PET-OMat-S (machine-learned potential) run on Y4PNS2 [P2/m] finished: mean atomic volume = 20 Å3/atom
HSE06 run on Mg4IrCu [#97] finished: mean atomic volume = 18 Å3/atom
r2SCAN run on silver(III) oxide (Ag2O3) [#43], -1% (100) biaxial strain finished: mean atomic volume = 12 Å3/atom [expt.: unstrained Ag2O3 (Fdd2): volume = 12.36 Å³/atom (diffraction)]
HISS run on AlFeB2O6 [#148] (remark: not the ground state) finished: mean atomic volume = 8 Å3/atom
r2SCAN run on LaAuZnP2 [#156] finished: mean atomic volume = 21 Å3/atom
PBEsol run on cubic zirconium trialuminide finished: mean atomic volume = 17 Å3/atom [expt.: ZrAl3 (I4/mmm): volume = 17.26 Å³/atom (diffraction)]
PET-MAD-S 1.6 (machine-learned potential) run on ScAgGa [#187], [1-100] axis strained uniaxially by -0.75% finished: mean atomic volume = 18 Å3/atom
HISS run on Pb2BiSbSe5 [#8] finished: mean atomic volume = 31 Å3/atom
SevenNet-l3i5 (machine-learned potential) run on Hf2Zr4Ni5Ru [#107] finished: mean atomic volume = 17 Å3/atom
r2SCAN run on Y3N2 [#166] finished: mean atomic volume = 19 Å3/atom
PET-MAD-S 1.6 (machine-learned potential) run on calcium nitride fluoride (Ca2NF) [#166] finished: mean atomic volume = 15 Å3/atom
BLYP run on Rh2In2Sn [#164], +1.5% (0001) biaxial strain finished: mean atomic volume = 22 Å3/atom
MACE-MPA-0 (machine-learned potential) run on Au3Ag4 [#71] finished: mean atomic volume = 18 Å3/atom
PBEsol run on NdInOSe2 [#129], at p = 4.5 GPa finished: mean atomic volume = 20 Å3/atom
PET-OMAD-S (machine-learned potential) run on In2SnSe [#122] finished: mean atomic volume = 32 Å3/atom
PBEsol run on ZrSi5N8 [#166] finished: mean atomic volume = 9 Å3/atom